When monoclinic PbCrO4 is calculated with DFT-PBEsol, the cell volume per atom is 14 Å^3/atom. When PbCrO4 (P21/c) is measured, the volume is 14.62 Å³/atom (diffraction).